Simulation summary

Formula & Symmetry & Functional & Remark & Result & measured \\
\hline
K3B6O10Cl & R3m & r²SCANh & - & calculated direct band gap 6.89 eV; theoretical density 2.43 g/cm3; decomposition energy (negative if stable) -9 meV atom⁻¹ & density = 2.428 g/cm³ (calculated from X-ray cell, X-ray diffraction) \\
Mo$_2$SeS$_3$ & P3m1 & r²SCAN+rVV10 & - & calculated direct band gap 1.32 eV & - \\
Al$_4$CdSb$_4$S & R3m & HSE06 & - & calculated direct band gap 1.34 eV & - \\
Sr2InTaO6 & P21/c & HSE06 & - & calculated direct band gap 6.00 eV & band gap = 3.84 eV (powder, diffuse reflectance) \\
BeCdSi2P4 & I-4 & HSE06 & - & calculated direct band gap 2.07 eV; theoretical density 3.32 g/cm3; decomposition energy (negative if stable) 51 meV atom⁻¹ & - \\
Rb$_2$Te$_2$ & P$\bar{6}$2m & HSE06 & - & calculated direct band gap 1.75 eV & - \\
GaSbSe$_3$ & Pnma & HSE06+D3 & - & calculated direct band gap 1.73 eV; theoretical density 5.86 g/cm3; decomposition energy (negative if stable) 34 meV atom⁻¹ & - \\
Al$_4$B$_6$O$_{15}$ & R3 & HSE06 & - & calculated direct band gap 7.94 eV & - \\
PbSeO4 & P21/c & HSE06 & - & calculated direct band gap 5.09 eV & band gap = 4.3 eV (powder, diffuse reflectance) \\
ZrSnO4 & P2/c & HSE06 & - & calculated direct band gap 5.40 eV & - \\
PrY$_3$S$_6$ & P2$_1$/m & HSE06 & 4f levels left out & calculated direct band gap 1.81 eV & - \\
CsP$_3$O$_8$ & P$\bar{1}$ & HSE06 & - & calculated direct band gap 6.75 eV & - \\